First-principles data

PET-MAD-S 1.6+D3(BJ) (machine-learned potential) predicts that orthorhombic AlB3N4 (Imm2) (P = 3 GPa) has a lowest zone-center optical phonon frequency (negative if imaginary) of -228.8 cm-1.
GGA-PBE predicts that Tl2YAuCl6 (Fm-3m) has a lowest zone-center optical phonon frequency (negative if imaginary) of -63.75 cm-1, an average high-frequency dielectric constant of 3.964, an isotropically averaged refractive index n(λ → ∞) of 1.991 and a Δn (ne − no) of 0.000.
PET-OMat-S (machine-learned potential) predicts that rhombohedral TiAgAl2 (R3m) has a lowest zone-center optical phonon frequency (negative if imaginary) of 70.32 cm-1.
SevenNet-0+D3(BJ) (machine-learned potential) predicts that cubic Sr2PbZrO6 (Fm-3m) has a lowest zone-center optical phonon frequency (negative if imaginary) of -187.5 cm-1.
SevenNet-l3i5 (machine-learned potential) predicts that tetragonal CoCuAl2 (P4/mmm) (P = 8 GPa) has a lowest zone-center optical phonon frequency (negative if imaginary) of 142.4 cm-1.
CHGNet 0.3.0 (machine-learned potential) predicts that M'-yttrium orthotantalate (P2/c) has a lowest zone-center optical phonon frequency (negative if imaginary) of 100.9 cm-1.
GGA-PBEsol gives 3C-carborundum (biaxially strained by +1% in the (001) plane) a lowest zone-center optical phonon frequency (negative if imaginary) of 773.0 cm-1, an average high-frequency dielectric constant of 7.109, an isotropically averaged refractive index n(λ → ∞) of 2.666 and a Δn (ne − no) of -0.013. In the lab, unstrained SiC (3C (beta, cubic zinc blende), F-43m) shows an electronic permittivity of 6.49 (visible/NIR optical measurements). In the lab, unstrained SiC (cubic, F-43m) shows a refractive index of 2.7104 (at 467 nm, 300 K, high purity, defect free). In the lab, unstrained SiC (phase not stated) shows a size of the birefringence of 0.043 (single crystal, at 589 nm).
MACE-MPA-0+D3(BJ) (machine-learned potential) gives monoclinic ordered Mg0.5Zn0.5Cl2 (P2/m) a lowest zone-center optical phonon frequency (negative if imaginary) of 86.33 cm-1.
PBE+D3 predicts that a freestanding sheet of ordered Mg0.5Cd0.5I2 has a lowest zone-center optical phonon frequency (negative if imaginary) of 52.37 cm-1.
GFN1-xTB (tight binding) gives orthorhombic Ga6P5As (C222) a lowest zone-center optical phonon frequency (negative if imaginary) of 77.65 cm-1.
SevenNet-l3i5 (machine-learned potential) predicts that monoclinic HfTa3O8 (C2/m) has a lowest zone-center optical phonon frequency (negative if imaginary) of -133.4 cm-1.
SevenNet-l3i5 (machine-learned potential) predicts that rhombohedral Cd3InScO6 (R3m) has a lowest zone-center optical phonon frequency (negative if imaginary) of -50.46 cm-1.
GFN1-xTB (tight binding) gives rock-salt TiN (Fm-3m) (+3% biaxial strain in the (110) plane) a lowest zone-center optical phonon frequency (negative if imaginary) of 215.2 cm-1.
SevenNet-l3i5 (machine-learned potential) gives tetragonal YSi2VO8 (I-4m2) a lowest zone-center optical phonon frequency (negative if imaginary) of -261.3 cm-1.
MACE-MPA-0 (machine-learned potential) gives hexagonal LaIr3Ge2 (P6/mmm) (+3% [1-100] uniaxial strain, lateral dimensions fixed) a lowest zone-center optical phonon frequency (negative if imaginary) of 39.84 cm-1.
GGA-PBE predicts that tetragonal SrCdPF (P4/nmm) has a lowest zone-center optical phonon frequency (negative if imaginary) of 52.22 cm-1.
r²SCAN predicts that Be2Ge (Fm-3m) (+2.25% biaxial strain in the (110) plane) has a lowest zone-center optical phonon frequency (negative if imaginary) of 334.4 cm-1.
GGA-PBEsol gives orthorhombic ordered Sn0.5Ge0.5O2 (Cmmm) (+4.5% [100] uniaxial strain, lateral dimensions fixed) a lowest zone-center optical phonon frequency (negative if imaginary) of 139.7 cm-1.
MACE-MPA-0 (machine-learned potential) predicts that Pb2SeTe (P4/mmm) has a lowest zone-center optical phonon frequency (negative if imaginary) of -52.31 cm-1.
GFN1-xTB (tight binding) gives rhombohedral ordered InP0.5As0.5 (R3m) a lowest zone-center optical phonon frequency (negative if imaginary) of 17.29 cm-1.
PW91 gives trigonal Cd2AsCl (P3m1) (-2% [0001] uniaxial strain) a lowest zone-center optical phonon frequency (negative if imaginary) of 33.71 cm-1.
GGA-PBEsol predicts that cubic perovskite rubidium trifluorozincate has a lowest zone-center optical phonon frequency (negative if imaginary) of 116.4 cm-1, an average high-frequency dielectric constant of 2.570, an isotropically averaged refractive index n(λ → ∞) of 1.603 and a Δn (ne − no) of 0.000. As measured, it has a refractive index of 1.508 (powder, at 589 nm, grain immersion).
r²SCAN predicts that monoclinic ordered CuIn0.5Ga0.5O2 (C2/m) (P = 7.5 GPa) has a lowest zone-center optical phonon frequency (negative if imaginary) of 99.61 cm-1.
GGA-PBEsol gives elemental silicon-III a lowest zone-center optical phonon frequency (negative if imaginary) of 148.3 cm-1.
DFT-LDA gives SnSbBr (P3m1) a lowest zone-center optical phonon frequency (negative if imaginary) of 48.27 cm-1.
MACE-MPA-0 (machine-learned potential) gives orthorhombic BaPbSn2O6 (Pmm2) a lowest zone-center optical phonon frequency (negative if imaginary) of 43.79 cm-1.
GGA-PBEsol gives TaC (F-43m) (+4.5% shear strain between [001] and [110]) a lowest zone-center optical phonon frequency (negative if imaginary) of 633.1 cm-1.
GGA-PBE gives Heusler ZnCo2Ge a lowest zone-center optical phonon frequency (negative if imaginary) of 181.8 cm-1.
PET-MAD-S 1.6 (machine-learned potential) predicts that rhombohedral CsTlPtCl3Br3 (R3m) has a lowest zone-center optical phonon frequency (negative if imaginary) of 15.04 cm-1.
PET-MAD-S 1.6 (machine-learned potential) predicts that hexagonal ordered In0.25Sc0.75N (P-6m2) has a lowest zone-center optical phonon frequency (negative if imaginary) of 138.4 cm-1.
SevenNet-l3i5 (machine-learned potential) predicts that monoclinic Nb2PtNiSi2 (P21/m) has a lowest zone-center optical phonon frequency (negative if imaginary) of 74.09 cm-1.
GFN1-xTB (tight binding) predicts that CaF2-type cobalt disilicide (P = 10 GPa) has a lowest zone-center optical phonon frequency (negative if imaginary) of 359.3 cm-1.